DFT results

MgCdS2 (P3m1), (11-20) surface, 4.1 Å film
functional: PBE
IP: 6.45 eV

orthorhombic strontium hafnium oxide(001) surface (Pnma, #62), 8.6 Å thin film
functional: PBE
IP: 5.72 eV

SbAsO4, sheet
functional: LDA
IP: 6.99 eV

In2AlNP2 (P3m1), (11-20) surface, 5.8 Å film
functional: PBEsol
IP: 5.15 eV

hexagonal YTeCl(112̄0) surface (P6₃mc, #186), 4.2 Å thin film
functional: r²SCAN
IP: 5.93 eV

ThGeO4 (I41/a), (001) surface, 14.3 Å film
functional: r²SCAN
IP: 7.04 eV

α-cristobalite silicon(IV) oxide(100) surface (P4₁2₁2, #92), 5.0 Å thin film
functional: HSE06
IP: 9.92 eV
measured: SiO2 (amorphous): ionisation energy = 9.4 eV

hexagonal ordered Cs₃OI₀.₅Cl₀.₅(112̄0) surface (P6̄m2, #187), 8.1 Å thin film
functional: LDA
IP: 2.59 eV

gallium monosulfide, neutral antisite S on the Ga sublattice in a sheet, 36-site supercell
functional: r²SCAN+rVV10
remark: doubtful
IP: 6.25 eV

alpha-quartz germanium(IV) oxide(0001) surface (P3₁21, #152), 17.1 Å thin film
functional: r²SCAN+SOC
IP: 8.75 eV

In2S3 (R-3c), (0001) surface, 11.7 Å film
functional: PBE0@PBE
IP: 7.77 eV

B4 magnesium monoxide(101̄0) surface, 14.3 Å thin film
functional: LDA
IP: 5.74 eV
measured: MgO (Fm-3m): ionisation energy = 6.7 eV (MIES)

monoclinic HfVO₄(010) surface (Pc, #7), 9.9 Å thin film
functional: PW91
IP: 4.58 eV

double perovskite Ba₂ZnMoO₆(110) surface, 5.8 Å thin film
functional: PBE
IP: 5.28 eV

rhombohedral InSbTe₃ (R3m, #160), atomically thin sheet, layer number N = 1
functional: LDA
remark: doubtful
IP: 5.37 eV

germanium(II) sulfide, neutral vacant S site in a sheet, 32-site supercell
functional: HSE03
IP: 5.04 eV

2H-WSSe, atomically thin sheet, 2-layer slab
functional: LDA
remark: doubtful
IP: 4.60 eV

B2 caesium chloride(110) surface, 14.1 Å thin film
functional: SCAN
IP: 5.69 eV
measured: CsCl (Pm-3m): ionisation energy = 7.71 eV (photoelectric threshold)

monoclinic ZrSnS₄ (P2/m, #10), atomically thin sheet, 2-layer slab
functional: r²SCAN
IP: 6.88 eV

tetragonal ordered Ge₀.₅Si₀.₅O₂(110) surface (I4₁md, #109), 8.6 Å thin film
functional: PBE+D3
IP: 8.47 eV

trigonal Ge₅Si(112̄0) surface (P3m1, #156), H-terminated 6.1 Å slab
functional: PBE
IP: 4.67 eV

beta-TaNO(001) surface (P2₁/c, #14), 10.2 Å thin film
functional: PBE0@PBE
IP: 8.03 eV

monoclinic copper germanium selenide(010) surface (Cc, #9), 17.6 Å thin film
functional: PBEsol
IP: 4.85 eV

rhombohedral Sr₂OS(112̄0) surface (R3̄m, #166), 3.9 Å thin film
functional: PBE
IP: 3.90 eV

zinc-blende GaP (F-43m), (110) surface, 5.8 Å film
functional: PBE
IP: 5.42 eV
measured: ionisation energy = 6.01 eV ((110) face)

ZnSn3O4 (I4mm), sheet, 3 layers
functional: r²SCAN+D3(BJ)-ATM
remark: doubtful
IP: 5.39 eV

MgZn4S4Se (R3m), (11-20) surface, 5.9 Å film
functional: PBEsol+D3
IP: 6.04 eV

HfSTe, Hf-site vanadium in a sheet, 8.33% V-doped, at an in-plane biaxial strain of +2%
functional: HSEsol
remark: doubtful: the k-mesh, or the interpolation on it, may be too coarse
IP: 5.35 eV

β-Ge3N4 (P63/m), (0001) surface, 6.2 Å film
functional: PBE0@PBE
IP: 7.42 eV

orthorhombic ordered Sn₀.₅Ge₀.₅Se (Pmc2₁, #26), atomically thin sheet, layer number N = 1
functional: HSE06@PBE
remark: doubtful
IP: 4.94 eV

1T-HfSe2 (P-3m1), sheet, 2 layers
functional: LDA
IP: 5.55 eV

CdZnS2 (P3m1), (11-20) surface, 7.9 Å film
functional: PBE+D3(BJ)
IP: 6.11 eV